First-principles data

[DFT (PBEsol)] Al2PAs (P3m1) (remark: without LO-TO splitting): top zone-centre optical mode = 412 cm-1
[DFT-LDA] VS2, sheet, +3% uniaxial strain in its plane, at right angles to a shortest lattice vector (remark: without LO-TO splitting): top zone-centre optical mode = 448 cm-1
[MACE-MPA-0 (machine-learned potential)] MgZn3O4 (P-4m2), +4.5% uniaxial strain along [110], other dimensions held (remark: without LO-TO splitting): top zone-centre optical mode = 531 cm-1
[DFT (PBEsol)] SrTiO3 (R3m) (remark: without LO-TO splitting): top zone-centre optical mode = 544 cm-1 [measured: SrTiO3 (cubic perovskite, Pm-3m): highest zone-centre phonon = 544 cm⁻¹ (single crystal, 300 K, infrared ellipsometry)]